In experiments on unstrained Ag1 I1 (zincblende, F-43m), the band gap is 2.8 eV. Calculations on cubic Ag1 I1 (F-43m) (+3% biaxial strain in the (001) plane) with PBEsol+D3 yield a theoretical smallest direct gap of 1.142 eV. With PET-OMat-S+D3(BJ) (machine-learned potential), we obtain for Cs3La3Si2Br4 (Cc) a wavenumber of the lowest-lying optical phonon at the Brillouin zone centre (negative if imaginary) of 22.54 cm-1. Calculations on monoclinic Cu2 S2 Se2 W1 (P2) (+4.5% uniaxial strain along [010]) with rev-vdW-DF2 yield a volume of 23.4 Å^3/atom. With PBE, we obtain for δ-AuSn (remark: doubtful: the differences between the cells may be largely numerical noise or rounding; without LO-TO splitting) a maximum zone-center phonon frequency (no LO-TO splitting) of 151 cm-1. Calculations on trigonal C3 Ge1 Hf3 Sn1 (P3m1) (at 6 GPa) with PET-OMat-S (machine-learned potential) yield a volume of 17.2 Å^3/atom. With MACE-MPA-0 (machine-learned potential), we obtain for Co3PdPt2 (P3m1) a Hill shear modulus of 84.29 GPa, a Hill-averaged Young's modulus of 223.2 GPa, a stiffness matrix element C11 of 358.5 GPa, a stiffness matrix element C12 of 157.3 GPa, a stiffness matrix element C13 of 133.6 GPa and a stiffness matrix element C33 of 341.8 GPa. Measurements on HfN (Fm-3m) find a shear modulus of 174 GPa (rock salt), a Young's modulus of 411 GPa (rock salt), a C11 of 679 GPa (rock salt) and a C12 of 119 GPa (295 K, neutron scattering). Calculations on rocksalt HfN (Fm-3m) with PW91 yield a density of electronic states g(E) within roughly 0.2 eV on either side of the Fermi level of 0.313 states/eV per atom, a Fermi velocity averaged over the Fermi surface of 10.63 10⁵ m/s, a Hill shear modulus of 156.9 GPa, a Hill-averaged Young's modulus of 395.0 GPa, a stiffness matrix element C11 of 594.8 GPa and a stiffness matrix element C12 of 112.3 GPa. With HSE06, we obtain for a sheet of F1 I1 Pb1 (-1.5% biaxial strain in its plane) an EA of 3.88 eV.